LiCaPb (P-6m2): calculated and measured properties

Volume. Calculations give 26.31 Å³/atom with PET-OMat-S (machine-learned potential), 26.25 Å³/atom with GGA-PBE, 25.77 Å³/atom with r²SCAN, 25.06 Å³/atom with GGA-PBEsol, 25.55 Å³/atom with r²SCAN+SOC and 25.54 Å³/atom with AM05. In the lab it is 25.73 Å³/atom (293 K, diffraction).

Lattice constant a. Calculations give 4.945 Å with r²SCAN. Experiment gives 4.933 Å (293 K, diffraction).

Lattice constant c. Calculations give 10.97 Å with r²SCAN. In the lab it is 10.99 Å (293 K, diffraction).